Benchmark for Cs2CaAg2(SCN)6·2H2O (P21/c)

Volume. Calculations give 19.13 Å³/atom with r²SCAN+rVV10. Measurements give 20.02 Å³/atom (293 K, diffraction).